Calculated properties

We ran DFT (r2SCAN) on AlB2-type TiB2 in P6/mmm and found that its volume is 8.5 Å³ per atom. When TiB2 (P6/mmm) is measured, the volume is 8.59 Å³/atom (diffraction). We ran LAK on EuSrHfSnO6 in F-43m and found that its magnetic moment is 0.70 μB per atom. We ran PBE+D3(BJ) on Al4Te2SeS in P3m1 (+1.6% biaxial strain in the (0001) plane) and found that its energy relative to the unstrained cell is 3.923 meV/atom and its mean in-plane stress, positive in tension is 1.474 GPa. We ran DFT (LDA) on InAlPAs in R3m and found that its formation energy is -0.33 eV per atom. When ScIn3N4 in Pm-3m is calculated with DFT (PBE), the shear modulus (Hill average) is 99.22 GPa, the Young's modulus (Hill average) is 248.6 GPa, the elastic constant C11 is 264.3 GPa, the elastic constant C12 is 119.3 GPa, the elastic constant C44 is 122.4 GPa and the Poisson's ratio (Hill average) is 0.253. We ran HSE06@PBE on cinnabar-type HgSe (+4.5% (101̄0) biaxial strain) and found that its calculated band gap is 1.20 eV. In the lab, unstrained HgSe (F-43m) shows a band gap of 0.0 eV (zero-gap material). When NaSc₂FeO₆ in R3̄ (with the lattice vectors of NaLa₂FeO₆) is calculated with DFT (PBEsol), the largest spin moment on one atom is 2.285 μB. When PtAgCu₃ in R3m is calculated with DFT (PBEsol), the density of states within about 0.2 eV of the Fermi level is 0.338 states/eV per atom. We ran rev-vdW-DF2 on TiW₂NbSi₄ in Pmm2 (uniaxial strain ∥ [010]: +1%) and found that its density of states within about 0.2 eV of the Fermi level is 0.488 states/eV per atom, its energy relative to the unstrained cell is 0.485 meV/atom and its uniaxial stress, positive in tension is 1.631 GPa. When a two-dimensional crystal of PbPTe₃ is calculated with PET-OMAD-S (machine-learned potential), the mean in-plane Young's modulus of the sheet is 13.64 N/m. When CuPt-ordered InP₀.₅As₀.₅ (+3% (101̄0) biaxial strain) is calculated with PET-OMAD-S (machine-learned potential), the energy relative to the unstrained cell is 15.53 meV/atom and the mean in-plane stress, positive in tension is 3.005 GPa. When Ag3Na5O4 in I4/mmm is calculated with MACE-MPA-0 (machine-learned potential) (remark: without LO-TO splitting), the highest zone-center phonon is 521 cm⁻¹. When rock-salt GeSe in Fm-3m is calculated with DFT (LDA), the volume is 20.9 Å³ per atom. In the lab, GeSe (Pnma) shows a volume of 22.91 Å³/atom (diffraction). We ran DFT (PBE) on 4H-Ge (+2.4% (0001) biaxial strain) and found that its mean in-plane stress, positive in tension is 3.054 GPa. When cubic Ba₂BiTaO₆ in Fm3̄m is calculated with DFT (PBEsol), the electron effective mass is 0.67 electron masses. When β-Si₃N₄ (initialized in the P63 phase) is calculated with DFT (PBEsol), the formation energy is -1.17 eV per atom. Measurements on it find a formation enthalpy of -828 kJ/mol (powder, 298.15 K, fluorine combustion calorimetry). When a two-dimensional crystal of VTe₂ is calculated with DFT (LDA), the work function is 4.93 eV. We ran TPSS on TiIrO₄ in Cmmm (uniaxial strain ∥ [001]: -2%) and found that its density of states within about 0.2 eV of the Fermi level is 0.363 states/eV per atom. When YTaO₄ in P4̄m2 (at p = 3 GPa) is calculated with GW (G0W0 from PBE), the calculated smallest direct gap is 4.059 eV. Measurements on YTaO4 (C2/c) at ambient pressure find an optical gap of 5.0 eV (single crystal, absorption edge from Tauc plots of polarized transmittance). When ordered Ni₂Si₀.₅Ge₀.₅O₄ in F4̄3m (-3% (001) biaxial strain) is calculated with DFT (PBE), the magnetic moment is 0.57 μB per atom. We ran DFT (LDA) on Co₂RuSi₆ in P3̄m1 and found that its density is 5.481 g/cm³, its mean distance to the nearest neighbour is 2.277 Å, its lattice constant a is 3.757 Å, its lattice constant c is 9.605 Å and its mean distance from the Ru site to its 8 nearest neighbours is 2.438 Å. We ran HSE06@PBE on Cd2GaIn3O8 in R-3m (on the lattice of Zn2GaIn3O8) and found that its calculated band gap is 2.88 eV. When KEuHfNbO₆ in P4/nmm is calculated with DFT (PBEsol), the volume is 13.2 Å³ per atom. When BaSiO₃ in Amm2 (-2% (001) biaxial strain) is calculated with DFT (PBEsol), the mean in-plane stress, positive in tension is -5.421 GPa.